formula	symmetry	case	theory	remark	result	experimental value
CaPbSn2O6	#25	-	MACE-MPA-0 (machine-learned potential)	without LO-TO splitting	top zone-centre optical mode 716 1/cm	-
Cs4RhCuC4	#164	+3% biaxial strain in the (11-20) plane	PW91	-	computed E_g 1.02 eV	-
CuPt-ordered InGaP2	#160	-	PET-MAD-S 1.6 (machine-learned potential)	without LO-TO splitting	top zone-centre optical mode 353 1/cm	InGaP2 (alloy, F-43m): highest zone-centre phonon 372 cm⁻¹ (infrared transmission)
NbOCl3	P-421m	+1.2% uniaxial strain along [100]	rev-vdW-DF2	doubtful	hole effective mass (harmonic mean over directions) 2.315 mₑ	-